(NH4)4P2O7 (C2/c): calculated and measured properties

Volume: measured: 8.68 Å³/atom (diffraction) | calculated: r2SCAN+rVV10 8.56 Å³/atom
Density: measured: 1.61 g/cm³ | calculated: r2SCAN+rVV10 1.65 g/cm³